| Compound | Space group | Case | Theory | Remark | Result | experimental value |
|---|---|---|---|---|---|---|
| TaSiC2 | No. 156 | - | r2SCAN | - | lattice constant a 3.210 Å; lattice constant c 5.521 Å | - |
| GeSi3C3Sn | No. 156 | Ga_Ge, 1 out of 4 | r2SCAN | - | lattice constant a 3.357 Å; lattice constant c 11.48 Å; mean distance from the doped site to its 4 nearest neighbours 2.285 Å; change in volume per atom -0.514 % | - |
| ZrVN2 | R-3m | - | r2SCAN | - | lattice constant a 3.120 Å; lattice constant c 14.77 Å; density 6.811 g/cm³; mean distance to the nearest neighbour 2.159 Å; shortest distance between two atoms 2.136 Å | - |
| Pt3NiSi4 | No. 6 | Ge_Si (next to 2 Ni and 4 Pt), 1 out of 16 | PBEsol | - | lattice constant a 5.436 Å; lattice constant b 3.562 Å; lattice constant c 5.875 Å; mean distance from the doped site to its 6 nearest neighbours 2.511 Å; change in volume per atom 0.579 % | - |
| anti-Ruddlesden-Popper Sr4Sb2O | No. 139 | Bi_Sr (14-fold site), 5% Bi doping | PBEsol | - | lattice constant a 4.923 Å; lattice constant c 17.16 Å; mean distance from the doped site to its 2 nearest neighbours 2.453 Å; change in volume per atom -0.352 % | - |
| CuSn3O4 | No. 107 | - | rev-vdW-DF2 | - | lattice constant a 5.406 Å; lattice constant c 9.542 Å; density 5.760 g/cm³; mean distance to the nearest neighbour 2.061 Å; mean spacing of the layers 4.771 Å | - |
| LiFeAs | No. 129 | Sn_As, 1 out of 8 | PBEsol | doubtful | lattice constant a 3.730 Å; lattice constant c 6.288 Å; mean distance from the doped site to its 4 nearest neighbours 2.554 Å; change in volume per atom 2.391 % | - |
| Li4La2TlIn | No. 166 | - | PBE | - | lattice constant a 5.040 Å; lattice constant c 24.70 Å | - |
| Al4As3Bi | No. 115 | - | PBE | - | lattice constant a 4.170 Å; lattice constant c 11.82 Å; density 4.378 g/cm³; mean distance to the nearest neighbour 2.533 Å; mean distance from As to its 4 nearest neighbours 2.510 Å | - |
| InAl5N6 | No. 8 | - | PBEsol | - | lattice constant a 16.59 Å; lattice constant b 3.169 Å; lattice constant c 5.119 Å | - |
| Ti5CN4 | No. 71 | - | PBE | - | lattice constant a 3.014 Å; lattice constant b 4.259 Å; lattice constant c 15.09 Å; density 5.269 g/cm³; mean distance to the nearest neighbour 2.124 Å; shortest distance between two atoms 2.123 Å | - |
| Cd8Zn3HgS2Se10 | No. 1 | As_Se (site 4 of 10), 1 out of 10 | PBE | - | lattice constant a 8.180 Å; lattice constant b 8.407 Å; lattice constant c 11.12 Å; mean distance from the doped site to its 4 nearest neighbours 2.540 Å; change in volume per atom -0.250 % | - |
| delafossite LaCuO2 | - | - | PBEsol | - | lattice constant a 3.819 Å; lattice constant c 16.81 Å | a = 3.833, c = 17.092 Å (delafossite) |
| Hf3S4Se2 | No. 164 | As_S (site 1 of 2), 6.25% As doping | PBE+D3(BJ) | - | lattice constant a 3.646 Å; lattice constant c 17.40 Å; mean distance from the doped site to its 3 nearest neighbours 2.666 Å; change in volume per atom -0.748 % | - |
| RbKNb2O6 | No. 123 | - | r2SCAN | - | lattice constant a 5.683 Å; lattice constant c 4.018 Å; density 5.200 g/cm³; mean distance to the nearest neighbour 2.174 Å; mean distance from Rb to its 12 nearest neighbours 2.849 Å | - |
| ordered Ge0.7Si0.3 | No. 8 | In_Si (site 2 of 3), 1 out of 9 | PBEsol | - | lattice constant a 6.920 Å; lattice constant b 4.000 Å; lattice constant c 16.35 Å; mean distance from the doped site to its 4 nearest neighbours 2.570 Å; change in volume per atom 1.729 % | - |
| Ti4GeC3 | No. 215 | P_Ge, 1 out of 4 | PBE | - | lattice constant a 4.965 Å; mean distance from the doped site to its 4 nearest neighbours 2.373 Å; change in volume per atom -0.761 % | - |
| phenacite-type Ge3N4 | - | - | PBEsol | - | lattice constant a 8.093 Å; lattice constant c 3.098 Å | a = 8.038, c = 3.074 Å (β) |
| D03 Mn3Ge | - | - | PBEsol | doubtful | lattice constant a 5.685 Å; density 8.585 g/cm³; mean distance to the nearest neighbour 2.462 Å; shortest distance between two atoms 2.462 Å | - |
| ordered CdSe0.5Te0.5 | No. 115 | I_Se, 1 out of 8 | PBE | - | lattice constant a 4.589 Å; lattice constant c 6.431 Å; mean distance from the doped site to its 4 nearest neighbours 3.122 Å; change in volume per atom 2.840 % | - |
| Nb3CN2 | No. 139 | Ta_Nb (next to 1 C and 5 N), 6.67% Ta doping | PBEsol | doubtful: the cells may differ in a second way, such as a distortion that only some of them made, so their differences needn't come from the stated change | lattice constant a 3.120 Å; lattice constant c 13.18 Å; mean distance from the doped site to its 6 nearest neighbours 2.151 Å; change in volume per atom 0.158 % | - |
| alpha-Fe | - | - | r2SCAN | - | lattice constant a 2.863 Å | a = 2.87 Å (298 K) |
| MnGa4 | No. 166 | - | PBEsol | - | lattice constant a 7.831 Å; lattice constant c 4.791 Å | - |
| LaRu3Si2 | No. 191 | Ga_Si, 25% Ga doping | PBE | - | lattice constant a 5.672 Å; lattice constant c 3.679 Å; mean distance from the doped site to its 6 nearest neighbours 2.534 Å; change in volume per atom 1.224 % | - |
| Cr2Se3 | No. 148 | - | PBEsol | - | lattice constant a 6.137 Å; lattice constant c 16.93 Å | a = 6.25, c = 17.28 Å (diffraction) |
| GaSc3N4 | Pmm2 | Si substituting for Ga, 1 in 4 | PBE | - | lattice constant a 3.581 Å; lattice constant b 4.577 Å; lattice constant c 6.319 Å; mean distance from the doped site to its 5 nearest neighbours 2.007 Å; change in volume per atom -0.488 % | - |
| Rb2K2OBr2 | No. 44 | Ba_K (6-fold site), 10% Ba doping | PBE | - | lattice constant a 5.313 Å; lattice constant b 5.580 Å; lattice constant c 17.24 Å; change in volume per atom 2.446 % | - |
| PbSnS2 | No. 38 | - | r²SCAN+rVV10 | - | lattice constant a 4.146 Å; lattice constant b 4.101 Å; lattice constant c 11.64 Å; density 6.544 g/cm³; mean distance to the nearest neighbour 2.636 Å; mean spacing of the layers 5.821 Å | PbSnS2 (teallite, Pnma): density 6.36 g/cm³ (measured specific gravity) |
| SrCuNiAs2 | No. 119 | - | PBEsol | - | lattice constant a 4.131 Å; lattice constant c 10.34 Å; density 6.771 g/cm³; mean distance to the nearest neighbour 2.566 Å; shortest distance between two atoms 2.403 Å | - |
| Hg3Zn4Se2Te5 | No. 8 | - | PBEsol | - | lattice constant a 7.516 Å; lattice constant b 4.339 Å; lattice constant c 25.08 Å | - |
| TiCoNiSi6 | Cm | Cu substituting for Ni, 1 in 4 | LDA | - | lattice constant a 5.100 Å; lattice constant b 5.101 Å; lattice constant c 9.785 Å; mean distance from the doped site to its 8 nearest neighbours 2.356 Å; change in volume per atom 0.491 % | - |
| Ga2OSTe | No. 44 | As_Te (site 2 of 2), 1 out of 6 | PBEsol | - | lattice constant a 6.722 Å; lattice constant b 6.919 Å; lattice constant c 9.212 Å; mean distance from the doped site to its 2 nearest neighbours 2.437 Å; change in volume per atom -1.018 % | - |